First-principles data

PBEsol with spin–orbit coupling predicts that Ir2CaSi2 (space group I4/mmm) has a Drude plasma energy of 4.3 eV, a square root of the mean-square Fermi velocity of 0.66 ×10⁶ m/s, a D(E_F) including both spins of 0.28 per eV per atom, a λ_ep of 0.21, a λ_tr of 0.22 and a phonon energy ħω where cumulative λ_tr(ω) reaches λ_tr/2 of 19 meV.

PBEsol with spin–orbit coupling gives BaPt (space group P63/mmc) a plasma energy ħω_p along a of 2.0 eV and a c-axis plasma frequency of 2.0 eV.

PBEsol with spin–orbit coupling predicts that PtSi (space group I4/mcm) has a plasma energy ħω_p along a of 2.2 eV and a c-axis plasma frequency of 3.8 eV. Experimentally, PtSi (Pnma) has a plasma energy of 3.69 eV (film, IR ellipsometry).

r²SCAN predicts that PdSrGe3 (space group I4mm) has a Drude plasma energy of 5.2 eV, a square root of the mean-square Fermi velocity of 0.82 ×10⁶ m/s, an electron–phonon coupling-weighted log-average phonon energy ħω_log of 13 meV, a ħω̄_2 of 16 meV, an Eliashberg function moment 2∫ω α²F(ω) dω of 120 meV² and a median phonon energy weighted by α²F(ω)/ω of 13 meV.

r²SCAN predicts that NiAs-type PtSn (space group P63/mmc) has a plasma energy ħω_p along a of 8.1 eV and a c-axis plasma frequency of 5.9 eV.

r²SCAN gives RuTbSi (space group Pnma) a Drude plasma energy of 2.9 eV, a square root of the mean-square Fermi velocity of 0.27 ×10⁶ m/s, a D(E_F) including both spins of 0.80 per eV per atom, a λ_ep of 0.57, a λ_tr of 0.57 and a phonon energy ħω where cumulative λ_tr(ω) reaches λ_tr/2 of 16 meV.

r²SCAN gives Ni3P (space group Cmcm) a Drude plasma energy of 4.1 eV, a square root of the mean-square Fermi velocity of 0.42 ×10⁶ m/s, a D(E_F) including both spins of 0.39 per eV per atom, a λ_ep of 0.17, a λ_tr of 0.18 and a phonon energy ħω where cumulative λ_tr(ω) reaches λ_tr/2 of 19 meV.

PBEsol with spin–orbit coupling gives NiAs-type BiPt (space group P63/mmc) a plasma energy ħω_p along a of 6.7 eV and a c-axis plasma frequency of 5.7 eV.

r²SCAN predicts that SrAg (space group Pnma) has a plasma energy ħω_p along a of 3.6 eV, a b-axis plasma energy of 3.9 eV and a c-axis plasma frequency of 2.9 eV.

r²SCAN gives CoNi3Si8 (space group Pm-3m) a Drude plasma energy of 4.8 eV, a square root of the mean-square Fermi velocity of 0.91 ×10⁶ m/s, an electron–phonon coupling-weighted log-average phonon energy ħω_log of 25 meV, a ħω̄_2 of 33 meV, an Eliashberg function moment 2∫ω α²F(ω) dω of 180 meV² and a median phonon energy weighted by α²F(ω)/ω of 29 meV.

r²SCAN predicts that PdCa2Ge3 (space group P6/mmm) has a Drude plasma energy of 3.4 eV, a square root of the mean-square Fermi velocity of 0.67 ×10⁶ m/s, a D(E_F) including both spins of 0.21 per eV per atom, a λ_ep of 0.28, a λ_tr of 0.31 and a phonon energy ħω where cumulative λ_tr(ω) reaches λ_tr/2 of 11 meV.

r²SCAN gives Ni6La12Si (space group Im-3) a Drude plasma energy of 2.0 eV, a square root of the mean-square Fermi velocity of 0.20 ×10⁶ m/s, an electron–phonon coupling-weighted log-average phonon energy ħω_log of 5.4 meV, a ħω̄_2 of 7.3 meV, an Eliashberg function moment 2∫ω α²F(ω) dω of 79 meV² and a median phonon energy weighted by α²F(ω)/ω of 5.0 meV.